We ran r²SCAN+rVV10 on the cesium potassium phosphide CsK2P (space group Fm-3m) and found that its V/N is 32.5 Å3/atom.
When the nickel fluoride NiF3 (space group C2/c) is calculated with r²SCAN+U, the V/N is 10.7 Å3/atom.
When RbYP2O6 (space group P-31c) is calculated with r2SCAN, the V/N is 15.7 Å3/atom.
We ran r²SCAN+U+rVV10 on KVMoCl6 (space group P3) and found that its V/N is 27.9 Å3/atom.
When PtSi3P2 (space group P1) is calculated with r2SCAN, the V/N is 17.1 Å3/atom.
When Cs7Co2O6(O2)2 (space group Cm) is calculated with r²SCAN+U, the V/N is 23.1 Å3/atom.
We ran HSE06 on Lu10O11(SeO3)4 (space group P1) and found that its V/N is 14.0 Å3/atom.
We ran HSE06 on the magnesium beryllium scandium fluoride MgBeScF7 (space group R3) and found that its V/N is 18.3 Å3/atom.
When Ba4Cu2InVO10 (space group Fmm2) is calculated with r2SCAN, the V/N is 15.1 Å3/atom.
Experimentally, LuOBr (P4/nmm) has a volume of 19.73 Å³/atom (293 K, diffraction). When LuOBr (space group P4/nmm) is calculated with HSE06, the V/N is 21.8 Å3/atom.
When Ni2Cu3Al6 (space group Immm) is calculated with r2SCAN, the V/N is 13.2 Å3/atom.
When LuHfRh2 intermetallic (space group Fm-3m) is calculated with PBE, the V/N is 18.2 Å3/atom.
We ran r2SCAN on the lutetium cobalt germanide LuCoGe (space group Pnma) and found that its V/N is 16.7 Å3/atom.
In the lab, CuInO2 (R-3m) shows a volume of 13.60 Å³/atom (diffraction). We ran r2SCAN on delafossite CuInO2 (space group R-3m) and found that its V/N is 13.7 Å3/atom.
We ran r²SCAN+U on the manganese zirconium vanadium oxide MnZrV2O8 (space group C2/m) and found that its V/N is 13.5 Å3/atom.
When Li3Ge2Si4N9 (space group Cm) is calculated with r2SCAN, the V/N is 10.1 Å3/atom.